CsBe2Cl5 in C2 was studied in HSE, where its volume per atom equals 27.0 Å³ per atom.

SnCdSe2 in No. 123 was studied in SevenNet-l3i5 (machine-learned potential), where its volume per atom equals 25.5 Å³ per atom.

InAu2Ca in No. 123 was studied in DFT-LDA, where its volume per atom equals 20.1 Å³ per atom.

Zn4Hg2S5Se in No. 160 (+1% (0001) biaxial strain) was studied in PET-OMat-S (machine-learned potential), where its volume per atom equals 23.2 Å³ per atom.

Ti4NbC4 in I4/m was studied in HSE, where its volume per atom equals 11.3 Å³ per atom.

WCd2MgN4 in No. 121 was studied in GGA-PBEsol, where its volume per atom equals 14.3 Å³ per atom.

Sr3S2Se in No. 164 was studied in r²SCAN, where its volume per atom equals 28.6 Å³ per atom.

In3NPSb in Cm was studied in HSE, where its volume per atom equals 24.7 Å³ per atom.

Experimentally, SnSe2 (P-3m1) at ambient pressure has a volume of 25.73 Å³/atom (diffraction). 1T-tin diselenide in No. 164 (under 2 GPa pressure) was studied in PET-MAD-S 1.6+D3(BJ) (machine-learned potential), where its volume per atom equals 24.8 Å³ per atom.

Within HSE, MoNb in No. 38 is found to have a volume per atom of 16.4 Å³ per atom.

Al5ScN6 in No. 115 (-0.8% (110) biaxial strain) was studied in GGA-PBEsol, where its volume per atom equals 11.0 Å³ per atom.

Within GGA-PBEsol, RhMoZrHf in No. 99 (under 3 GPa pressure) is found to have a volume per atom of 17.1 Å³ per atom.

Within N12, CaTaO3 in P4/mbm is found to have a volume per atom of 12.1 Å³ per atom.

Within PET-OMAD-S (machine-learned potential), TiSiC2 in No. 115 is found to have a volume per atom of 11.7 Å³ per atom.

Within DFT-LDA, GaInCu2Te4 in No. 82 is found to have a volume per atom of 28.0 Å³ per atom.

BiSnCu in No. 216 (under 3 GPa pressure) was studied in DFT-LDA, where its volume per atom equals 22.1 Å³ per atom.